Simulation summary

## PbHgSeTe (Pmm2)
PBE0 results
remark: doubtful: the step to a band edge, which was taken from another method's bands, may not hold here
theoretical band gap: 1.1 eV

## CsKGe2Br6 (Pm), on the lattice of CsRbGe2Br6
LDA results
mean electron mass: 0.59 m_e

## δ-YH2 (Fm-3m)
AM05 results
density of states within about 0.2 eV of the Fermi level: 0.226 states/eV per atom
mean Fermi velocity: 6.375 10⁵ m/s

## CsI (Fm-3m)
HSE06 results
theoretical smallest direct gap: 4.977 eV
observed: CsI (Pm-3m): band gap = 6.1 eV (300 K, Tl-activated scintillator)

## Ga3Al3P5As (P3m1), +1% equibiaxial strain in (0001)
revPBE results
theoretical smallest direct gap: 1.338 eV

## ScInGaN3 (Cm), +1.6% equibiaxial strain in (100)
PBEsol results
energy relative to the unstrained cell: 4.981 meV/atom
mean in-plane stress, positive in tension: 3.887 GPa

## YSc2N3 (C2/m), +3% equibiaxial strain in (100)
PBE results
theoretical band gap: 0.0 eV

## Ti2Si3C5 (R3m), +3% biaxial strain in the (0001) plane, other dimensions held
PBE results
theoretical smallest direct gap: 1.409 eV

## TiCo2Al2 (I4mm), -1% uniaxial strain along [100]
PBE results
theoretical band gap: 0.0 eV

## GaAl5N6 (P31m)
HSE06@PBE results
theoretical smallest direct gap: 4.947 eV

## GaSbCl (P-3m1)
PBE+D3(BJ) results
density of states within about 0.2 eV of the Fermi level: 0.333 states/eV per atom

## CuPt-type In0.5Ga0.5P, -3.6% equibiaxial strain in (10-10)
GFN1-xTB (tight binding) results
lowest optical phonon at the zone centre (negative if imaginary): 40.61 cm⁻¹

## ordered Ga1.5Al0.5O3 (Cm), -2.4% equibiaxial strain in (100)
r²SCAN+D3(BJ) results
theoretical smallest direct gap: 3.349 eV
observed: Ga1.5Al0.5O3 (alloy, monoclinic beta, C2/m): band gap = 5.15 eV (film, XPS energy loss onset)

## CaHBO3 (P21/c), +2% biaxial strain in the (001) plane, other dimensions held
HSE06@PBE results
theoretical smallest direct gap: 6.489 eV

## ZrW2TiSi4 (Pmm2)
SevenNet-0 (machine-learned potential) results
bulk modulus: 178 GPa

## ordered Si0.5Sn0.5 (P-6m2)
r²SCAN results
bulk modulus: 63 GPa

## La3Re2O10 (C2/m)
PBE results
volume: 14 Å³/atom
observed: volume = 13.31 Å³/atom (diffraction)

## PaIr3 (Pm-3m), (001) biaxial strain, ε∥ = +2.4%, ε⊥ = 0
r²SCAN results
remark: without LO-TO splitting
top optical phonon: 148 cm-1

## ZrMoO5 (I4mm)
PBEsol results
volume: 19 Å³/atom

## GeSe, freestanding sheet, under an in-plane biaxial strain of +1.5%
HSE06@PBE results
electron affinity: 3.3 eV

## In2Ga3Al3N8 (Pm), 53% unlike-species pairs, Pm ordering
PET-OMat-S (machine-learned potential) results
volume: 12 Å³/atom

## ZrPtS4 (C2/m), +1.5% equibiaxial strain in (100)
optB88-vdW results
theoretical band gap: 0.3 eV

## Pb3ZrTi2O9 (P4mm)
PBE results
remark: doubtful: it includes the strain energy of another functional's geometry
energy of formation: -2.3 eV/atom

## GeHf3O8 (P2/m)
optB88-vdW results
hole mass (harmonic mean over directions): 1.842 m_e